Computed values

Experimentally, NaVPO5 (P21/c) has a volume of 11.10 Å³/atom (293 K, diffraction).
Task: estimate the DFT (PBEsol) result for NaVPO5 (space group C2/c) (no spin).
Answer: average volume per atom 10.8 Å³ per atom

Task: estimate the DFT (PBEsol) result for Y₂OSe₂ (space group Pnma).
Answer: average volume per atom 21.3 Å³ per atom

Task: estimate the DFT (PBEsol) result for Zr3TaC4 (space group Pm-3m).
Answer: average volume per atom 12.2 Å³ per atom

As measured, CaAl2Si2 (P-3m1) has a volume of 21.11 Å³/atom (diffraction).
Q: What does PET-OMat-S (machine-learned potential) give for CaAl₂Si₂ (space group P-3m1)?
A: The average volume per atom is 21.2 Å³ per atom.

Q: What does DFT (r2SCAN) give for NbW (space group P3m1)?
A: The average volume per atom is 17.4 Å³ per atom.

When unstrained CO2 (Pa-3) is measured, the volume is 14.82 Å³/atom (150 K, diffraction).
Q: What does DFT (PBEsol) give for carbon dioxide (space group C2) ((001) in-plane biaxial strain of -4.5%)?
A: The average volume per atom is 8.7 Å³ per atom.

Q: What does MACE-MPA-0 (machine-learned potential) give for IrNiSi₂ (space group Pm)?
A: The average volume per atom is 13.4 Å³ per atom.

In the lab, KAg2PS4 (I-42m) shows a volume of 22.56 Å³/atom (diffraction).
Task: estimate the DFT (r2SCAN) result for KAg₂PS₄ (space group I-42m).
Answer: average volume per atom 22.7 Å³ per atom

Q: What does DFT (PBE) give for Mg₄PdO₆ (space group R-3c)?
A: The average volume per atom is 11.2 Å³ per atom.

Q: What does DFT (PBE) give for HfWO₅ (space group Pmn2₁) (under 8 GPa pressure)?
A: The average volume per atom is 13.9 Å³ per atom.

Task: estimate the rev-vdW-DF2 result for Si₃CSn₂ (space group P3m1).
Answer: average volume per atom 21.1 Å³ per atom

Experiment gives LiPN2 (I-42d) a volume of 9.31 Å³/atom (diffraction).
Q: What does DFT (PBE) give for chalcopyrite-type LiPN₂?
A: The average volume per atom is 9.5 Å³ per atom.

Q: What does DFT (PBE) give for RuCo₅ (space group P-3m1) ((0001) in-plane biaxial strain of -3.6%)?
A: The average volume per atom is 10.9 Å³ per atom.

Q: What does DFT (LDA) give for zinc-blende SiGe (space group F-43m)?
A: The average volume per atom is 21.2 Å³ per atom.

Q: What does DFT (PBE) give for RuNbO₄ (space group I-4m2)?
A: The average volume per atom is 12.7 Å³ per atom.

Q: What does DFT (LDA) give for SnGeGaSb₃Te₈ (space group Pm)?
A: The average volume per atom is 28.7 Å³ per atom.